compound; symmetry; method; volume per atom [Å³/atom]; measured
Gd2(CN2)NCl; Cmmm; r2SCAN; 16.1; -
Sr3Pt7Ga2; R-3m, #166; r2SCAN; 19.2; -
Y6GaSn2; P-62m, #189; r2SCAN; 28.4; -
ordered Hf1.5Zr0.5N; C2/m, #12; r2SCAN; 15.7; -
La8NiAg2; C2/m, #12; r2SCAN; 30.4; -
LaAuGa; C2/m, #12; r2SCAN; 23.5; -
Hf2Rh3Zn2; C2/m, #12; r2SCAN; 16.0; -
Cu14AuAl; Amm2, #38; r2SCAN; 12.1; -
Rh2GaB2; I4/mmm, #139; r2SCAN; 11.1; -
Ni2CuAl2; C2/c, #15; r2SCAN; 11.8; -
La4GeBi; C2/c, #15; r2SCAN; 32.7; -
K3YF7; Cm, #8; r2SCAN; 18.1; -
Mn5Ga6; C2/m, #12; r2SCAN; 15.0; -
K2TaVO6; P4mm, #99; r2SCAN; 12.3; -
BaTe3; Pmma, #51; r2SCAN+rVV10; 36.6; -
TaNbGaC; P-3m1, #164; r2SCAN; 14.3; -
Rb3NbBr8; P63mc, #186; r2SCAN+rVV10; 34.2; -
BaSr2NbO5; Immm, #71; r2SCAN; 15.9; -
Sr6NiIn2; P21/c, #14; r2SCAN; 39.0; -
CuMg14AlO16; Pmmm, #47; r2SCAN; 9.3; -
KCuO; I4/mmm; r2SCAN; 19.6; volume = 19.82 Å³/atom (diffraction)
Ba2Mg4AuGe3; P-4m2, #115; r2SCAN; 24.9; -
MnAu6Al; I4/mmm; r2SCAN; 16.8; -
YZr2Cu9; R-3m; r2SCAN; 14.7; -
HgMnIO6; C2, #5; r2SCAN; 12.7; -
Bi2TeSeBr2; P3m1; r2SCAN+rVV10; 33.3; -
AgSnAsTe3; P21/m, #11; r2SCAN+rVV10; 28.2; -
RhPdAl; I4mm, #107; r2SCAN; 13.9; -
C12H12N10O10S2Zn; P-1, #2; r2SCAN+rVV10; 10.6; volume = 10.98 Å³/atom (293 K, diffraction)
Ag2Au3Zn2; C2/m, #12; r2SCAN; 16.5; -
Ba2GaGeP; P21/m, #11; r2SCAN+rVV10; 32.0; -
ScGaSn; Cmcm; r2SCAN; 20.9; -